Compound; Symmetry; experiment; Functional; Volume per atom [Å³ per atom]
potassium barium orthophosphate (KBaPO₄); Pnma, #62; volume = 15.55 Å³/atom (diffraction); r²SCAN; 15.6